Simulation summary

Q: What does DFT-PBEsol give for Ge3Si in Pmma?
A: The mean atomic volume is 22.0 Å³/atom.

Q: What does r2SCAN+SOC give for TiNi₃Li₂ in P4/mmm, tetragonal?
A: The mean atomic volume is 11.7 Å³/atom.

Q: What does BEEF-vdW give for AlB₄N₄P in R3m, rhombohedral?
A: The mean atomic volume is 8.0 Å³/atom.

Q: What does PET-OMat-S (machine-learned potential) give for Cd₂Hg₂S₃Te in Pc, monoclinic?
A: The mean atomic volume is 28.9 Å³/atom.

Task: estimate the HSE03+SOC result for ScPt5S in P4/mmm.
Answer: mean atomic volume 15.8 Å³/atom

Q: What does DFT-r2SCAN give for Mg₂CdSnS₄ in R3m, rhombohedral?
A: The mean atomic volume is 20.1 Å³/atom.

Task: estimate the DFT-r2SCAN result for HfNi₆Ge in P6̄m2, hexagonal.
Answer: mean atomic volume 11.8 Å³/atom

Task: estimate the optPBE-vdW result for zincblende AlP in F4̄3m, cubic ((111)-plane biaxial strain: +3%).
Answer: mean atomic volume 21.9 Å³/atom

Task: estimate the N12 result for L11 PtCu.
Answer: mean atomic volume 13.5 Å³/atom

Task: estimate the OFR2 result for Sc6As2PSe3 in C2/m.
Answer: mean atomic volume 19.7 Å³/atom

Q: What does DFT-r2SCAN give for CaWS₄ in I4₁/a, tetragonal?
A: The mean atomic volume is 24.4 Å³/atom.

Q: What does DFT-PBEsol give for AgHg₂AlSe₄ in I4̄2m, tetragonal?
A: The mean atomic volume is 26.4 Å³/atom.

Task: estimate the HISS result for ordered Ge₀.₂₅Si₀.₇₅ in Pmm2, orthorhombic.
Answer: mean atomic volume 20.5 Å³/atom

Task: estimate the CHGNet 0.3.0+D3(BJ) (machine-learned potential) result for Cd₂Zn₃S₂Se₃ in Imm2, orthorhombic.
Answer: mean atomic volume 23.5 Å³/atom

Experimentally, HfO2 (P21/c) at ambient pressure has a volume of 11.53 Å³/atom (diffraction).
Q: What does vdW-DF2 give for monoclinic HfO₂ in P2₁/c, monoclinic (pressure: 6 GPa)?
A: The mean atomic volume is 11.9 Å³/atom.

Task: estimate the PET-OMat-S+D3(BJ) (machine-learned potential) result for RbLiZnS₂ in C2/c, monoclinic.
Answer: mean atomic volume 21.7 Å³/atom

Task: estimate the DFT (LDA) result for IrPtSn₄ in P4/mmm, tetragonal ((001)-plane biaxial strain: -1.6%).
Answer: mean atomic volume 21.3 Å³/atom

Q: What does DFT (LDA) give for Na₂HgCl₄ in Cmmm, orthorhombic?
A: The mean atomic volume is 23.5 Å³/atom.

Experiment gives unstrained Si (Ia-3) a volume of 18.26 Å³/atom (diffraction).
Q: What does DFT-PBEsol give for Si in Ia3̄, cubic (uniaxial strain ∥ [111]: +1.2%)?
A: The mean atomic volume is 18.1 Å³/atom.

In the lab, MgTe (P63mc) shows a volume of 32.42 Å³/atom (diffraction).
Q: What does DFT-r2SCAN give for zincblende MgTe?
A: The mean atomic volume is 33.7 Å³/atom.

Q: What does DFT-PBEsol give for Zn₂GeTe₄ in I4̄2m, tetragonal (uniaxial strain ∥ [100]: -1.5%)?
A: The mean atomic volume is 29.5 Å³/atom.

Q: What does r2SCAN+SOC give for ReB3 in R-3m?
A: The mean atomic volume is 9.1 Å³/atom.

Q: What does DFT-PBEsol give for TaRu₅Si₄ in P4/mmm, tetragonal?
A: The mean atomic volume is 12.9 Å³/atom.

Task: estimate the HISS result for Pt₈NiAu in P4/m, tetragonal (remark: doubtful).
Answer: mean atomic volume 15.1 Å³/atom